Crystal & Space group & System & Method & Remark & Result & expt. \\
\hline
MnFe2Pt4Ni5 & Pmm2, orthorhombic & - & DFT (PBE) & - & DOS within ~0.4 eV of EF 0.896 states/eV per atom; spin polarisation near the Fermi level -28.48 %; highest spin moment of any atom 3.327 μ_B & - \\
Zr3N4 & I-43d, cubic & - & DFT (PBEsol) & - & B0 113 GPa & Zr3N4 (cubic (c-Zr3N4), I-43d): bulk modulus 219 GPa \\
Ca2SnPBr3 & P4/mmm, tetragonal & - & DFT (PBEsol) & - & volume per atom 28 Å3/atom & - \\
Ba4La2Fe6O13 & Fmmm, orthorhombic & - & PBE+U & - & magnetization M 0.0 μ_B/atom & - \\
ScBN2 & Amm2, orthorhombic & - & rVV10 & - & ρ_calc 3.010 g/cm³; mean distance to the closest neighbouring atom 1.652 Å; cell parameter a 5.716 Å; cell parameter along the b axis 2.846 Å; c 17.05 Å; avg. NN distance at the Sc site (3 neighbors) 2.007 Å & - \\
SrZrO3 & Imma & - & SevenNet-0 (machine-learned potential) & - & energy relative to the Pm-3m phase -49.27 meV per atom & - \\
VReTe4 & P-6m2 & at 0.5 GPa & rVV10 & - & volume per atom 26 Å3/atom & - \\
PbSnSbCl & R3m & +1% biaxial strain in the (0001) plane & DFT (r2SCAN) & - & volume per atom 31 Å3/atom & - \\
Na4TaO4 & I4/m, tetragonal & - & revPBE & doubtful: it includes the strain energy of another functional's geometry & E_f -1.7 eV atom⁻¹ & - \\
ordered Hg0.5Zn0.5Se & P3m1, trigonal & - & MACE-MPA-0+D3(BJ) (machine-learned potential) & - & B0 53 GPa & - \\
Mn3Co3S8 & R-3m, rhombohedral & +2.4% equibiaxial strain in (0001) & MACE-MPA-0 (machine-learned potential) & - & volume per atom 16 Å3/atom & - \\
RbAu4Cd6 & P-6m2, hexagonal & - & DFT (PBEsol) & - & E_f -0.2 eV atom⁻¹ & - \\
RhAgCu4 & Cm & - & DFT (PBEsol) & - & DOS within ~0.2 eV of EF 0.478 states/eV per atom & - \\
SrGa2In2 & Imm2 & -1.6% biaxial strain in the (010) plane & r²SCAN+D3(BJ) & - & DOS within ~0.2 eV of EF 0.279 states/eV per atom & - \\
ZnBi2O6 & P42/mnm & +2% biaxial strain in the (001) plane & PET-OMat-S (machine-learned potential) & - & volume per atom 14 Å3/atom & - \\
δ-WN & P-6m2 & -1.5% biaxial strain in the (11-20) plane, other dimensions held & DFT (PBE) & without LO-TO splitting & highest Γ-point phonon frequency 500 cm⁻¹ & - \\
alpha-HgI2 & - & -1.2% equibiaxial strain in (001) & vdW-DF-cx & doubtful: it relaxed to a cell whose proportions differ from the given one's by over 8% & energy difference ΔE with respect to the unstrained lattice 0.460 meV per atom; mean in-plane stress σ∥ (positive = tensile) -0.181 GPa & - \\
NbSe2 & - & two-dimensional (2D) nanosheet & DFT (PBE) & - & workfunction 5.5 eV & - \\
PbSi3CGe3 & Pmm2, orthorhombic & - & DFT (PBEsol) & - & cell parameter a 3.608 Å; cell parameter along the b axis 7.981 Å; c 5.397 Å; ρ_calc 5.572 g/cm³; mean distance to the closest neighbouring atom 2.219 Å; minimum distance from C to its nearest neighbors 1.938 Å & - \\
Ag2CuPb & Pmn2_1, orthorhombic & cell parameters taken from Ag2CuSn & DFT (r2SCAN) & - & DOS within ~0.2 eV of EF 0.256 states/eV per atom & - \\
Ni2Cl3Br & C2/m & +3% biaxial strain in the (001) plane & DFT (r2SCAN) & - & hole effective mass mh* harmonically averaged over directions 1.105 m_0; highest spin moment of any atom 1.582 μ_B & - \\
CdZn5Se6 & Amm2, orthorhombic & - & PBE+D3(BJ) & - & E_f -0.3 eV atom⁻¹ & - \\
WGe3O8 & C2, monoclinic & cell parameters taken from WSi3O8 & DFT (r2SCAN) & - & computed minimum vertical band gap 1.426 eV & - \\
ferroelectric LiNbO3 & R3c, rhombohedral & -1.5% equibiaxial strain in (10-10) & HSE06@PBE & - & computed E_gap 5.4 eV & unstrained LiNbO3 (R3c): optical gap 3.7 eV (298 K) \\
PdCo7 & Fmmm, orthorhombic & - & vdW-DF-cx & - & DOS within ~0.2 eV of EF 1.121 states/eV per atom; spin polarisation near the Fermi level -73.17 %; highest spin moment of any atom 1.653 μ_B & - \\
ZnSnO2 & P4mm, tetragonal & - & HSE06@PBE & - & computed E_gap 2.3 eV & - \\
ordered Zr0.5Hf0.5N & P4/mmm, tetragonal & - & PET-OMat-S (machine-learned potential) & - & elastic constant C44 102.0 GPa; νH 0.274; longitudinal wave speed cL in a polycrystal 6.374 km/s; speed of sound (shear waves, polycrystal) 3.559 km/s; Debye temperature from elastic wave velocities 516.8 K & - \\
PbZrO3 & Amm2, orthorhombic & 1.5 GPa & PET-OMat-S (machine-learned potential) & - & softest optical mode frequency at q = 0 (negative if unstable) -66.42 cm⁻¹ & - \\
ordered Ta0.5Nb0.5C & P-6m2, hexagonal & -1.5% equibiaxial strain in (0001) & WC & - & computed E_gap 0.0 eV & - \\
PdTaNbS6 & - & two-dimensional (2D) nanosheet, biaxial strain ε∥ = +2% & SevenNet-0 (machine-learned potential) & - & energy difference ΔE with respect to the unstrained lattice 7.200 meV per atom; average in-plane stress (tensile positive) 1.669 N/m & - \\
La4N2S3 & Pnnm, orthorhombic & - & HSE06@PBE & - & computed minimum vertical band gap 2.665 eV & - \\
ordered Ga1.5Al0.5O3 & Cm, monoclinic & -1.6% equibiaxial strain in (100) & revPBE+D3(BJ) & - & computed minimum vertical band gap 2.724 eV & Ga1.5Al0.5O3 (alloy, monoclinic beta, C2/m): band gap 5.15 eV (film, XPS energy loss onset) \\